DFT results

* Nb5 Pd2 Zr3 (space group Amm2): PET-MAD-S 1.6 (machine-learned potential) volume 18.7 Å³/atom
* Mo1 Nb3 S8 (space group R3m), ε_biax = -1.5% in the (0001) plane: r2SCAN+D3(BJ) volume 18.5 Å³/atom
* Rh1 S2 Te1 (space group C2/m): PET-OMat-S (machine-learned potential) volume 21.4 Å³/atom
* Ga3 O7 P1 (space group R3m): r2SCAN+rVV10 volume 11.0 Å³/atom [observed: volume 10.98 Å³/atom (293 K, diffraction)]
* Br2 Ca1 H4 S2 (space group C2/m): B3LYP volume 25.8 Å³/atom
* Be3 Cd1 S3 Se1 (space group Pmm2), ε_[100] = -1.5%, uniaxial: HSE volume 17.2 Å³/atom
* Mg4LaCd (space group P4/mmm): PET-OMAD-S (machine-learned potential) volume 23.9 Å³/atom
* Bi1 Cd2 O6 Sb1 (space group R-3): r²SCAN volume 13.7 Å³/atom
* Au6 Ta1 V1 (space group Cmmm): DFT-LDA volume 16.3 Å³/atom
* SrS3 (space group P-421m): PET-OMAD-S (machine-learned potential) volume 21.3 Å³/atom
* C1 N1 Na1 O1 (space group Cmcm): r2SCAN+D4 volume 14.0 Å³/atom
* Al2 Cu1 Nb1 (space group P4/mmm): MS1 volume 14.7 Å³/atom